When KZnP (space group R3̄m, no. 166) is calculated with r2SCAN+rVV10, the formation energy is -0.47 eV/atom.
We ran r²SCAN on Cu₂O(PO₄) (space group C2/c, no. 15) and found that its net magnetic moment is 0.12 μB/atom.
We ran r²SCAN on Mn₂TeSe (space group R3̄m, no. 166) and found that its largest atomic moment is 4.35 μB, its magnetisation is 0.00 T and its lead of parallel spins over the best other order is -95 meV per magnetic atom.
When cobalt fluoride hydroxide (space group Pmn2₁, no. 31) is calculated with r2SCAN+U+rVV10, the largest atomic moment is 2.61 μB, the magnetisation is 0.00 T and the lead of parallel spins over the best other order is -15 meV per magnetic atom.
When Ba4Fe4O11 (space group Cm) is calculated with r²SCAN, the formation energy is -2.29 eV/atom.
We ran r2SCAN+U on Li2V(PO4)F2 (space group P-1) (remark: the magnetic order is undecided) and found that its net magnetic moment is 0.20 μB/atom.
When Sr₅Sn₂P₆ (space group Pbam, no. 55) is calculated with r²SCAN, the net magnetic moment is 0.00 μB/atom.
We ran GGA-PBE on Ru₂Os₃IrZn₂ (space group P6̄m2, no. 187) (spin-restricted) and found that its volume is 14.1 Å³/atom.
When Mg₂VReO₆ (space group R3, no. 146) is calculated with r²SCAN, the density is 6.18 g/cm³, the energy above competing phases is 100 meV/atom and the cohesive energy is 5.68 eV/atom.
When Mn2VSbO6 (space group R3) is calculated with r²SCAN, the net magnetic moment is 0.20 μB/atom.
When MnRuF₈ (space group C222₁, no. 20) is calculated with r2SCAN+U, the volume is 15.5 Å³/atom.
When MnInSb2 (space group I-42d) is calculated with r²SCAN, the volume is 32.3 Å³/atom.
When LaGeRuO₆ (space group P3̄1m, no. 162) is calculated with r²SCAN, the density is 5.80 g/cm³, the energy above competing phases is -8 meV/atom and the cohesive energy is 5.59 eV/atom.
When NaLuO₂ (space group I4₁/amd, no. 141) is calculated with r2SCAN+rVV10, the formation energy is -3.10 eV/atom.
We ran GGA-PBE on TiOsSi (space group Ima2) and found that its volume is 14.4 Å³/atom.
We ran constrained RPA (on r2SCAN's bands without spin) on AgSnF6 (space group P-1) and found that its ratio of the cost of moving an electron between two ions to its orbitals' spread by hopping is 12.19, its ratio U/W of the frontier d bands by constrained RPA is 11.29 and its repulsion U in the frontier d bands by constrained RPA is 3.7 eV.
When Cs₂Li₂ZrSe₄ (space group C222, no. 21) is calculated with diffusion Monte Carlo on cohesion (with LDA's fixed nodes, against r2SCAN+rVV10), the correction by diffusion Monte Carlo to the cohesive energy is -0.03 eV per atom.
We ran G0W0 with the Bethe-Salpeter equation (from r2SCAN) on lithium metaphosphate (space group C2/c, no. 15) (remark: estimated for the indirect exciton, with the direct one at 8.91 eV) and found that its calculated optical gap by G0W0 and the Bethe-Salpeter equation is 8.81 eV.
When NbMnH₇ (space group C2/c, no. 15) is calculated with r²SCAN, the spin polarisation of a current along its best direction is 0.0 %, the largest altermagnetic splitting is 0.00 eV, the mean altermagnetic splitting is 0.000 eV and the lead of the best altermagnetic order over the best other is -7.5 meV per magnetic atom.
When MnRh₂S₄ (space group Fd3̄m, no. 227) is calculated with r²SCAN, the largest atomic moment is 4.04 μB, the magnetisation is 0.00 T and the lead of parallel spins over the best other order is -65.6 meV per magnetic atom.
We ran r²SCAN on Na₃Cr₄O₈ (space group R3m, no. 160) and found that its volume is 10.8 Å³/atom.
We ran r²SCAN on Y₅Mg₂H₈ (space group I4/mmm, no. 139) and found that its formation energy is -0.65 eV/atom.
We ran r2SCAN+U on K2MnCl4 (space group I212121) and found that its volume is 36.1 Å³/atom.
When KCu2F5 (space group I4/mmm) is calculated with r²SCAN, the formation energy is -2.11 eV/atom.
We ran r2SCAN+rVV10 on Ba₂Cu₂USe₅ (space group C2/m, no. 12) and found that its formation energy is -1.56 eV/atom.
When K₄NbSb₃O₁₂ (space group R3̄m, no. 166) (compare: mixture) is calculated with PBEsol against the same mixture, the energy in PBEsol above the mixture of its competing phases is 24 meV per atom.
We ran G0W0 from r2SCAN, before the exciton on barium diamide (space group C2/m, no. 12) and found that its calculated band gap by G0W0, before the exciton is 4.76 eV.
We ran r²SCAN on Mn6Co6BP5 (space group P21/m) and found that its calculated band gap is 0.00 eV.
We ran r²SCAN on BaMnBeP₂ (space group P4₂/mmc, no. 131) and found that its largest atomic moment is 3.49 μB, its magnetisation is 0.00 T and its lead of parallel spins over the best other order is -382 meV per magnetic atom.
When RbMgAs (space group P4/nmm, no. 129) is calculated with GGA-PBE, the density is 3.46 g/cm³, the energy above competing phases is -106 meV/atom and the cohesive energy is 2.41 eV/atom.
Experiment gives BaFe2O4 (Cmc21) a volume of 15.47 Å³/atom (diffraction). We ran GGA-PBE on BaFe2O4 (space group Ama2) and found that its volume is 16.3 Å³/atom.
When K2P4S11 (space group P1) is calculated with HSE, the calculated least direct gap is 3.20 eV.